Q: What does PBEsol give for Ge₂SiN₄ in Cc (-3% biaxial strain in the (010) plane)?
A: The mean in-plane stress, positive in tension is -14.29 GPa.

Task: estimate the PBE+D3(BJ) result for WMoO₂S₂ in P6̄m2 (at 6 GPa).
Answer: volume 13.3 Å³/atom

Task: estimate the HSE06@PBE result for ordered W₀.₅Mo₀.₅O₃ in P4mm (-2% biaxial strain in the (001) plane).
Answer: calculated smallest direct gap 1.789 eV

Q: What does r²SCAN give for ordered W₀.₅Mo₀.₅O₂ in Cmmm (-1.5% uniaxial strain along [010])?
A: The volume is 10.9 Å³/atom.

Task: estimate the PBEsol result for spinel Y₂CdS₄ in Fd3̄m (+3% biaxial strain in the (001) plane, other dimensions held) (remark: without LO-TO splitting).
Answer: top optical phonon 302 cm-1

Q: What does optB88-vdW give for rock salt scandium(III) nitride?
A: The volume is 11.4 Å³/atom.
As measured, it has a volume of 11.46 Å³/atom (diffraction).

Task: estimate the GW (G0W0@PBE) result for wurtzite MgS in P63mc (-1.6% biaxial strain in the (0001) plane).
Answer: calculated band gap 5.26 eV

Q: What does MACE-MPA-0 (machine-learned potential) give for RuAl₂N₃ in Pmmn?
A: The volume is 8.8 Å³/atom.

Q: What does PBEsol give for MnFeCo₂Ni₄ in C2/m (-3.6% uniaxial strain along [001])?
A: The volume is 10.4 Å³/atom.

Task: estimate the PBE result for Zr2TiO6 in P-3m1 (at 6 GPa).
Answer: volume 10.4 Å³/atom

Task: estimate the LDA result for wurtzite aluminium antimonide in P6₃mc.
Answer: volume 28.8 Å³/atom
When AlSb (F-43m) is measured, the volume is 28.86 Å³/atom (diffraction).

Task: estimate the PBE result for a nanosheet of InSbTe₃ (+1% uniaxial strain along a shortest lattice vector).
Answer: energy relative to the unstrained cell 0.046 meV/atom and uniaxial stress, positive in tension 0.174 N/m

Q: What does Stillinger-Weber (force field) give for Hg3Zn2Se2Te3 in R3m?
A: The elastic constant C44 is 17.83 GPa.

Q: What does r2SCAN+rVV10 give for Ca₂SnGeF₈ in P4mm?
A: The volume is 13.7 Å³/atom.

Q: What does PET-OMat-S (machine-learned potential) give for Au₄InSn in R3?
A: The volume is 20.6 Å³/atom.

Task: estimate the r2SCAN+rVV10 result for TaWO₄ in Cmmm (remark: doubtful: it includes the strain energy of another functional's geometry).
Answer: energy of formation -2.43 eV/atom

Q: What does PBE+SOC give for SiSn in P3m1?
A: The density of states within about 0.2 eV of the Fermi level is 0.179 states/eV per atom.

Task: estimate the PBE result for a nanosheet of ordered GeAs₀.₅P₀.₅ (+4.5% biaxial strain in its plane).
Answer: calculated band gap 1.00 eV

Task: estimate the LDA result for La₂GaAlO₆ in C2/m (-0.5% biaxial strain in the (001) plane).
Answer: energy relative to the unstrained cell 0.821 meV/atom and mean in-plane stress, positive in tension -2.112 GPa

Task: estimate the PBE result for Sr₂TiMnO₆ in Fm3̄m (+5.4% shear strain between [001] and [110]).
Answer: net moment 0.30 μB/atom

Q: What does LDA give for GaB₃N₂P₂ in P6̄m2?
A: The elastic constant C13 is 4.32 GPa, the elastic constant C33 is 31.70 GPa, the elastic constant C44 is 9.20 GPa and the Poisson's ratio (Hill average) is 0.341.

Q: What does PBEsol give for GeSc₂SeTe₃ in Imm2?
A: The longest distance from Ge to its first shell of neighbours is 3.127 Å.

Q: What does r²SCAN give for Ca2CrOF6 in Cc?
A: The largest spin moment on one atom is 2.230 μB.

Q: What does HSE03 give for chromium thiobromide in Pmmn?
A: The calculated band gap is 1.52 eV.
As measured, CrSBr (Pmmn) has a band gap of 1.54 eV (FeOCl-type layered, scanning tunnelling spectroscopy).

Task: estimate the PBE result for Cs₂Pb₂Cl₃IBr₂ in Pmm2 (+2% biaxial strain in the (001) plane).
Answer: calculated band gap 1.61 eV

Task: estimate the PBEsol result for YLuSi₂O₇ in C2.
Answer: calculated band gap 4.71 eV

Q: What does PET-OMAD-S (machine-learned potential) give for TaW in Cmmm (-1.5% uniaxial strain along [100])?
A: The energy relative to the unstrained cell is 2.133 meV/atom and the uniaxial stress, positive in tension is -2.803 GPa.

Q: What does PET-OMat-S (machine-learned potential) give for Fe3CoPt3Ni5 in Pmmm (remark: without LO-TO splitting)?
A: The top optical phonon is 272 cm-1.

Q: What does PBEsol give for TlGaPAs in Pmm2 (-1% uniaxial strain along [001])?
A: The volume is 24.7 Å³/atom.

Task: estimate the WC result for ReMoO₅ in Cc (-1% biaxial strain in the (100) plane).
Answer: density of states within about 0.4 eV of the Fermi level 0.361 states/eV per atom

Task: estimate the PBEsol result for GaIn₆P₇ in R3m.
Answer: hole mass (harmonic mean over directions) 0.127 m_e

Q: What does MACE-MPA-0 (machine-learned potential) give for Zr₃Nb₂O₁₀ in C2/m?
A: The shear modulus (Hill average) is 85.27 GPa, the Young's modulus (Hill average) is 229.7 GPa, the Poisson's ratio (Hill average) is 0.347, the longitudinal speed of sound in a polycrystal is 7.663 km/s, the transverse speed of sound in a polycrystal is 3.711 km/s and the elastic Debye temperature is 557.0 K.